tetragonal Fe4Co5 in I4/mmm, tetragonal by r2SCAN, for the best-conducting or the mean polarisation (remark: above a zero of ε1 at 2.27 eV that is too damped to count) => lowest plasmon energy (best-conducting or mean polarization) 6.93 eV
(001)-oriented monoclinic Sr4Ta25O40 surface in P2/m, monoclinic by DFT-r2SCAN => surface energy per unit area 0.83 J/m2
hexagonal Sc2Co3Si in P6_3/mmc, hexagonal by DFT-r2SCAN => shear modulus 65 GPa, E-modulus 169 GPa
sinoite (disilicon dinitride oxide) by r2SCAN, with a whole hole => X-ray absorption cross section at the first maximum of the nitrogen K edge in the full-core-hole approximation 2.247 Mb, full-core-hole first-peak position in N 1s XAS 402.84 eV, N K-edge energy at the first inflection point (full core hole) 402.1 eV, N K-edge XAS energy at maximum intensity, E_max (FCH) 402.8 eV
orthorhombic HfMoN2 in Pnma, orthorhombic by Boltzmann equation in r2SCAN (remark: without scattering by electrons; metallic, and in good metals electrons carry most of the heat; the lattice part leaves out scattering by electrons, so may be too high) => κ_L,max/κ_L,min at 300 K (r2SCAN, BTE) 2.31, lattice contribution to the thermal conductivity along the least conducting axis at 300 K, calculated by solving the BTE with the r²SCAN functional 9.58 W m⁻¹ K⁻¹, mean phonon thermal conductivity at 300 K calculated with the r2SCAN functional 13.8 W m⁻¹ K⁻¹
CdAsP in Pna21 by DFT-r2SCAN => heat of formation -0.15 eV/atom
triclinic InSe3 in P1, triclinic by an optimally tuned hybrid (PBE-based) => tuned percentage of short-range HF exchange 31.2 %, WF spread Ω for the orbital used to tune the hybrid 2.09 Å²
rhombohedral gallium(II) sulfide (GaS) in R-3m, rhombohedral by DD-r2SCANH with spin-orbit coupling => DD-r²SCANH direct–fundamental gap difference E_g,dir − E_g 0.21 eV
RuAsP in P2/m by ensemble Monte Carlo (on r2SCAN's valleys corrected by HSE06) => v_drift (electrons, F = 100 kV/cm) 1.01 10⁷ cm/s
hexagonal zirconium dichloride (ZrCl2) in P6_3/mmc, hexagonal by full matrix elements in PBEsol, on HSE06's bands => μ_e from full e–ph matrix elements 83 cm2/V·s, full-matrix-element hole mobility 490 cm2/V·s
hatchite (TlAgPbAs2S5) by r2SCANh => calculated minimum direct band gap 2.47 eV, calculated E_g (with SOC) 2.14 eV, density 5.55 g cm⁻³, ΔE vs. competing phases -8 meV/atom [lab value: density = 5.8 g/cm³ (hatchite, calculated from X-ray cell)]
monoclinic KTlGeS3 in C2/m, monoclinic by r2SCAN+rVV10 => bulk modulus 21 GPa
Mg5SeS4 in R-3m by DFT-r2SCAN => shear modulus 55 GPa, E-modulus 133 GPa
monoclinic Zr3TiGe4O12 in Pm, monoclinic by DFT-HSE06 => calculated E_gap 3.82 eV
orthorhombic Pd4Si in Cmmm, orthorhombic by DFT-r2SCAN => cell volume per atom 15.2 Å^3/atom
orthorhombic Hf2B3 in Cmcm, orthorhombic by G0W0 from r2SCAN => τ_e at 2 eV (G₀W₀) 14.5 fs, G0W0 electron inelastic scattering length at 2 eV 10.0 nm, G0W0 electron inelastic scattering length at 5 eV 2.2 nm, G0W0 hole lifetime at 2 eV 8.9 fs, hole IMFP at 2 eV (G0W0) 3.0 nm
Ti4AsN3 in P63/mmc by DFT-r2SCAN => magnetic moment 0.00 μB/atom
3R-cuprous ferrite by Boltzmann equation in r2SCAN+U (remark: without scattering by spins) => lattice thermal conductivity anisotropy κ_max/κ_min at 300 K (r2SCAN+U, BTE) 1.90, smallest principal value of the r2SCAN+U lattice thermal conductivity tensor at 300 K 17.14 W m⁻¹ K⁻¹, average lattice thermal conductivity at 300 K from the Boltzmann transport equation with r2SCAN+U 22.28 W m⁻¹ K⁻¹ [lab value: thermal conductivity = 6 W/(m K) (304 K)]
BaZn2Sb2 in Pnma, (011) surface by DFT-PBEsol => surface energy per unit area 0.55 J/m2
tetragonal Li4OsO5 in I4/m, tetragonal by DFT-r2SCAN => cell volume per atom 8.6 Å^3/atom
hexagonal V3GaC2 in P6_3/mmc, hexagonal by DFT-r2SCAN => shear modulus 152 GPa, E-modulus 370 GPa
BaCr2O6 in Cmcm by Boltzmann equation in r2SCAN+U => relative contribution of phonon coherences to the lattice thermal conductivity at 300 K (BTE, r2SCAN+U) 14.24 %, r2SCAN+U BTE mode-averaged phonon linewidth normalized by frequency at 300 K 3.51 %
Zn2CoTa2O8 in C2/c by DFT-HSE06 => calculated E_gap 4.14 eV
monoclinic RbNbO(P2O7) in P2_1/c, monoclinic by G0W0 from r2SCAN (with r2SCAN's spin-orbit coupling added) => calculated G0W0+SOC direct band gap 6.52 eV, calculated difference between the direct and fundamental band gaps (G0W0+SOC) 0.00 eV
tetragonal Sr3Ga2O6 in I4/mmm, tetragonal by DFT-r2SCAN => highest principal lattice thermal conductivity (LTC) at 300 K from an r2SCAN phonon BTE calculation 6.20 W m⁻¹ K⁻¹
orthorhombic nickel arsenate, temperature: 300, grain: 50, mass of: Ni, mass: 138.9 by Boltzmann equation in r2SCAN+U, with Ni's mass set to 138.9 => average frequency-normalised phonon broadening at 300 K from Boltzmann transport in r2SCAN+U with a modified mass for one element 1.42 %, coherence fraction κ_C/κ_L at 300 K (r2SCAN+U, BTE, one element's mass changed) 2.24 %, relative contribution of four-phonon processes to the scattering of heat-carrying modes at 300 K, from the r²SCAN+U Boltzmann transport equation with the atomic mass of one element modified 3.4 %, phonon MFP at 50% κ_L accumulation at 300 K from the r2SCAN+U BTE with the atomic mass of one element modified 113.7 nm
tetragonal K2CuCl5 in I4mm, tetragonal by DFT-HSE06 => calculated minimum direct band gap 1.11 eV
(110)-oriented triclinic Ga7AlO12 surface in P-1, triclinic by DFT-r2SCAN => VBM depth below vacuum 7.25 eV
monoclinic hafnium trisulfide (HfS3) in P2_1/m, monoclinic by r2SCAN+rVV10 => magnetic moment 0.00 μB/atom
monoclinic Ba4Ag2O7 in P2_1/c, monoclinic, temperature: 300, mass of: Ag, mass: 63.5 by Boltzmann equation in r2SCAN+U, with Ag's mass set to 63.5 => average lattice thermal conductivity at 300 K (BTE, r2SCAN+U) with the atomic mass of one element changed 1.62 W m⁻¹ K⁻¹, phonon thermal conductivity κ_ph in the best heat-conducting direction at 300 K with the mass of one atomic species altered (Boltzmann transport, r2SCAN with a Hubbard U correction) 1.90 W m⁻¹ K⁻¹, κ_lat along the lowest-conductivity axis (T = 300 K, BTE, r²SCAN+U, mass of one atomic species changed) 1.45 W m⁻¹ K⁻¹, κ_L,max/κ_L,min at 300 K with the mass of one element modified (r²SCAN+U, BTE) 1.32, average κ_L without isotope scattering at 300 K (r2SCAN+U BTE, one element's mass changed) 1.63 W m⁻¹ K⁻¹, average frequency-normalised phonon broadening at 300 K from Boltzmann transport in r2SCAN+U with a modified mass for one element 6.64 %
hexagonal Hf5Sb3N in P6_3/mcm, hexagonal by DFT-r2SCAN => bulk modulus 139 GPa
LuZr2N3 in Immm, (103) surface by DFT-r2SCAN => surface energy per unit area 1.53 J/m2